Calculated properties

Formula; Symmetry; System; measured; Functional; Result
MoReTe4; -; 2D sheet; -; LDA; electronic DOS in a window of about ±0.2 eV centered on the Fermi energy 0.361 states/eV per atom
Si7C; P-43m; -; -; r2SCAN; "shear modulus (VRH average) 81.70 GPa; E_Hill 197.5 GPa; C11 197.1 GPa; C12 70.91 GPa; C44 97.12 GPa"
trigonal MgZn3O4; #156; +0.8% [1-100] uniaxial strain; -; LDA; effective mass of electrons 0.21 m0
HfMnSi; Pnma; -; -; PBEsol; "electronic DOS in a window of about ±0.4 eV centered on the Fermi energy 0.700 states/eV per atom; spin polarization near the Fermi level 16.58 %; largest local spin magnetic moment μ_spin 1.559 μB"
monoclinic PbP; #12; -; -; rVV10; formation energy from the elements 0.10 eV/atom
monoclinic NbMo5N6; #12; -; -; r2SCAN; volume per atom 10.1 A^3/atom
hexagonal diamond Si; #194; ε = +2.4% along [0001], all other strain components zero; -; GFN1-xTB (tight binding); softest optical mode frequency at q = 0 (negative if unstable) 97.17 1/cm
rocksalt BaSe; #225; -; band gap = 3.6 eV; HSE06+D3(BJ); calculated band gap 2.88 eV
tetragonal TaAs; #109; (001) biaxial strain, ε∥ = +1.6%, ε⊥ = 0; -; PBEsol; "mean NN distance 2.620 Å; shortest As nearest-neighbour distance 2.620 Å; distance from arsenic to the furthest atom in its first coordination sphere 2.640 Å"
orthorhombic Ag3Cu3In2; #25; -; -; PBE; calculated band gap 0.00 eV
rhombohedral SnIn2GeO6; #146; -; -; PBEsol; formation energy from the elements -1.53 eV/atom
tetragonal InGa3Al2P6; #115; -; -; PBE0@PBE; calculated band gap 2.75 eV